First-principles data

Si [Ia-3] | SG4 | computed band gap 0.00 eV; vs observed: band gap 0.03 eV (far-infrared transmission)
cubic VFeSb, uniaxial strain ∥ [001]: +0.5% | PET-OMat-S (machine-learned potential) | volume 16.2 Å³/atom
Cs3RbTl2In2Te4 [Pm, No. 6] | r²SCAN | volume 44.8 Å³/atom
LaPdZn2Si [Imm2] | DFT-LDA | formation energy -0.63 eV/atom
Mn2RhIn [F-43m], on the lattice of Mn2CoIn | mBEEF | net magnetic moment 2.02 μB/atom
Mg2Zn2S3Te [Cmmm, No. 65] | r²SCAN (remark: without LO-TO splitting) | highest zone-center phonon frequency 294 cm-1
FeIn2 [Fmmm, No. 69], same cell size and shape as FeSn2 | vdW-DF-cx | density of states within about 0.4 eV of the Fermi level 0.733 states/eV per atom | largest spin moment on one atom 1.831 μB
D019 WCo3 [P63/mmc], +3% biaxial strain in the (10-10) plane | optB88-vdW | computed band gap 0.00 eV
CaN6 [Fddd, No. 70] | r²SCAN | highest zone-centre vibration of the computed cell 2190 cm⁻¹
LaAg2Al2 [I4/mmm, No. 139] | DFT-LDA | volume 20.3 Å³/atom
AlIn2Se2S2 [C2/m, No. 12] | HSE | volume 22.0 Å³/atom
BaGe2 (barium digermanide) [R-3m, No. 166] | MACE-MPA-0 (machine-learned potential) | formation energy -0.39 eV/atom